formula, symmetry, case, method, result, lab value
orthorhombic Cu2MgCl4, #39, external pressure of 0.5 GPa, DFT-PBEsol, conduction-band effective mass 0.34 m0, -
tetragonal CoPt4, #139, antiferromagnetic order between adjacent (101) planes, DFT-PBEsol, density of states N(E) averaged over approximately EF ± 0.4 eV 1.468 states/eV per atom; highest spin magnetic moment among all atomic sites 1.720 μ_B; ΔE vs. the FM-initialized calculation 129.4 meV per Co atom, -
Fe4Ir2GaSn, P-4m2, -, LAK, density of states N(E) averaged over approximately EF ± 0.2 eV 0.589 states/eV per atom; degree of spin polarisation around EF -44.78 %; highest spin magnetic moment among all atomic sites 3.144 μ_B, -
Fe3Ge, Fm-3m, +1% uniaxial strain along [111], MS2, magnetic moment 1.51 μB/atom, unstrained Fe3Ge (Fm-3m): saturation moment per atom 1.323 μB (saturation magnetisation)